DFT results

* La2Pd5Cu5 in Pmmm, orthorhombic: r²SCAN resistivity times mean free path along worst axis 21.9 ×10⁻¹⁶ Ω m²
* Fr2NaAmF6 in Fm-3m, cubic: r²SCAN nearest neighbours (Am–F) 2.28 Å, nearest neighbours (Na–F) 2.35 Å, nearest neighbours (Fr–F) 3.28 Å
* Ba2Eu2BiAsO in I4mm, tetragonal: r²SCAN+rVV10 nearest neighbours (Eu–O) 2.46 Å, nearest neighbours (Ba–O) 2.73 Å, nearest neighbours (Eu–As) 3.23 Å, nearest neighbours (Eu–Bi) 3.44 Å
* Cs2NpO2F4 in C2/m, monoclinic: r²SCAN+U electrons per atom (filled shells, O 2p) 4.4, band centre from the valence band top (filled shells, O 2p) -2.28 eV, electrons per atom (filled shells, F 2p) 5.6, band centre from the valence band top (filled shells, F 2p) -2.66 eV
* Sr2Pd2Ge in Fdd2, orthorhombic: r²SCAN shear modulus 24.1 GPa, Young's modulus 63.2 GPa, Poisson ratio 0.31, density 6.40 g/cm³, hydrostatic bulk modulus 56.3 GPa, universal anisotropy index 0.27
* MoRhPd2 in P4mm, tetragonal: r²SCAN mean Bader charge (Mo) 0.79 e, mean Bader charge (Rh) -0.33 e, mean Bader charge (Pd) -0.23 e
* LiV2O5 in Pmn2_1, orthorhombic: r²SCAN+U elastic constant (C44) 21.2 GPa, elastic constant (C55) 43.9 GPa, elastic constant (C66) 20.6 GPa
* RhPtGa3 in Immm, orthorhombic: r²SCAN unscreened plasma energy of free electrons 5.31 eV, least unscreened plasma energy over polarisations 3.97 eV, lowest plasmon 16.39 eV, plasmonic quality −ε1/ε2 at 633 nm 0.24, sunlight absorbed by an opaque piece 36 %, daylight through a 10 nm film 26 %
* Mn2AgZn9 in P4/mmm, tetragonal: r²SCAN states at the Fermi level per eV per atom of its element (Mn 3d) 0.60, states at the Fermi level per eV per atom of its element (Ag 4d) 0.031, states at the Fermi level per eV per atom of its element (Zn 3d) 0.006
* ScPd4Sb in C2/m: HSE06 calculated band gap with spin-orbit coupling 0.00 eV
* Na2LiCuTe2 in Ibam, orthorhombic: r²SCAN shifted to the HSE06 gap refractive index at 589 nm (along a) 2.66, refractive index at 589 nm (along b) 2.64, refractive index at 589 nm (along c) 2.71
* Mg6Ag10Ga in P-31m, trigonal: r²SCAN absorption of a small sphere in water (400 to 700 nm) 15 μm²/μm³, absorption of a small sphere in water (700 to 1350 nm) 2.0 μm²/μm³
* Ti2TcGa in P4/mmm, tetragonal: r²SCAN formation energy -0.62 eV/atom
* Tl3YSb2S6 in C2/m: r²SCAN+rVV10 shifted to the HSE06 gap calculated onset above band gap 0.26 eV, onset of direct absorption at 10 per μm 2.06 eV, direct absorption at 589 nm 12 per μm, efficiency of an ideal solar cell 0.5 μm thick by direct absorption 25.5 %
* LaHf2Ir2 in I4/mmm, tetragonal: r²SCAN mean Bader charge (La) 1.48 e, mean Bader charge (Hf) 1.44 e, mean Bader charge (Ir) -2.18 e
* CsRaPSe4 in P2_1/m, monoclinic: r²SCAN+rVV10 field gradient Vzz (Cs) -6.50 ×10²¹ V/m², field gradient's asymmetry (Cs) 0.23, quadrupole coupling size (Cs) 0.539 MHz, highest NQR line (Cs) 0.115 MHz, field gradient Vzz (Ra) -12.7 ×10²¹ V/m², field gradient's asymmetry (Ra) 0.24
* NaU3O5S3 in P-62m, hexagonal: r²SCAN electron mass (in the ab plane) 1.0 m_e
* V4Cr2Si3C3 in C2/c: r²SCAN mean Bader charge (V) 1.25 e, mean Bader charge (Cr) 0.92 e, mean Bader charge (Si) -0.66 e, mean Bader charge (C) -1.63 e
* ZnMn3Cr8S16 in R3m: r²SCAN log moment slope with log volume 0.39, hydrostatic bulk modulus 89.5 GPa
* RbMgCrF6 in Imma, orthorhombic: r²SCAN+U shifted to the HSE06 gap refractive index at 589 nm (along a) 1.45, refractive index at 589 nm (along b) 1.44, refractive index at 589 nm (along c) 1.44
* Sr2WO5 in C2/c, monoclinic: GW (G0W0 from r²SCAN) calculated band gap 4.37 eV [experiment: Sr2WO5 (Pna21): band gap = 4.0 eV (powder, UV-vis diffuse reflectance)]
* K3UGe2O8 in P-3m1: r²SCAN+U calculated band gap 2.57 eV
* W4Ir5Ga in P4/mmm, tetragonal: r²SCAN nearest neighbours (Ir–Ga) 2.65 Å, nearest neighbours (W–Ir) 2.72 Å
* CsK2Tl3F6 in C2/m, monoclinic: HSE06 calculated least direct gap 4.33 eV, calculated band gap with spin-orbit coupling 4.16 eV, calculated least direct gap with spin-orbit coupling 4.16 eV